orthorhombic Ag3In(100) slab (Pmmn), t_film = 7.1 Å | OFR2 | work function 4.36 eV
1T-PdS2 (P-3m1) | HSE03 | density of states within about 0.4 eV of the Fermi level 0.234 states/eV per atom
InAlGaAs2Sb (P1) | r²SCAN | density 5.026 g/cm³ | mean distance to the nearest neighbour 2.517 Å | lattice constant a 7.286 Å | lattice constant b 7.314 Å | lattice constant c 7.325 Å | mean distance from Al to its 4 nearest neighbours 2.542 Å
orthorhombic KAs (P212121) | r²SCAN | volume 31.4 Å³/atom; vs experiment: volume = 34.11 Å³/atom (diffraction)
Sr4YSe5 (I4/m), neutral Sr vacancy, 30-atom cell | HSE06 | density of states within about 0.4 eV of the Fermi level 0.164 states/eV per atom
hexagonal WAl5 (P6322), Ru_W center, 1 out of 6 | HSE12s | density of states within about 0.4 eV of the Fermi level 0.180 states/eV per atom
rhombohedral KInH (R-3m), Ba_K center, 1 out of 8 | r²SCAN (remark: doubtful) | lattice constant c 20.83 Å
tetragonal BaPdSn3 (I4mm) | vdW-DF-cx | density of states within about 0.2 eV of the Fermi level 0.352 states/eV per atom
orthorhombic Pd2In(100) slab (Pnma), t_film = 11.3 Å | r²SCAN | mean distance to the nearest neighbour 2.709 Å | distance between the film's outermost nuclei 10.10 Å | shortest distance between two atoms 2.641 Å
MnFeAs (P-62m), (10-10) surface, 5.4 Å film | HISS | net moment 2.23 μB/atom
monoclinic CuNiZn2Si (P2/m) | MACE-MPA-0 (machine-learned potential) | energy of formation -0.16 eV/atom
monoclinic Sr2ScRuO6 (C2/m), neutral O_i center, supercell of 30 atoms | r²SCAN (remark: not the ground state) | largest shift of a host atom 0.748 Å
monoclinic Cd2HgS3 (Cm) | HSE06 | theoretical widest gap near the Fermi level 1.544 eV | theoretical gap between filled and empty levels 1.544 eV
Cu2GaAlSe4 (I-42m), Bi substituting for Se, 1 in 16 | PBEsol | theoretical gap between filled and empty levels 0.000 eV
Au5Cu3 (P4/mmm), (110) surface, 10.0 Å film | r²SCAN | surface energy 1.24 J/m2
In4Se3S2 (C2/m) | r²SCAN | density of states within about 0.4 eV of the Fermi level 0.232 states/eV per atom
orthorhombic ordered In0.5Ga0.5P0.75As0.25 (Fmm2), Al_Ga center, 1 out of 8 | LDA (remark: doubtful: it includes the strain energy of another functional's geometry) | substitution energy -0.45 eV
tetragonal Al2SbBi(110) slab (I-42d), t_film = 17.7 Å | r²SCAN | surface energy 0.57 J/m2
orthorhombic NiPtAl (Pnma) | EAM (force field) | shear modulus (Hill average) 48.34 GPa | Young's modulus (Hill average) 132.3 GPa | highest zone-centre vibration of the computed cell 310.7 cm⁻¹ | energy of mixing from Pt2Al and Ni2Al in the Pnma structure -56.51 meV/atom | Poisson's ratio (Hill average) 0.368 | longitudinal speed of sound in a polycrystal 4.513 km/s
LaCeInGe2 (Cmmm) | LDA | net moment 0.10 μB/atom
rhombohedral MoAl5 (R-3c), Li_Mo center, 1 out of 8 | LDA (remark: doubtful: it includes the strain energy of another functional's geometry) | substitution energy 1.92 eV
orthorhombic CaMg2Cu2 (Cmc21) | PBEsol (remark: without LO-TO splitting) | top optical phonon 288 cm-1
tetragonal TaNb4CN4 (I4mm), neutral V_N center (site 3 of 4), pure-element reservoirs, 50-atom supercell | r²SCAN | defect formation energy 1.51 eV
trigonal Co2AgCu3 (P3m1) | HSE06 (remark: doubtful: it includes the strain energy of another functional's geometry) | energy of formation 0.13 eV/atom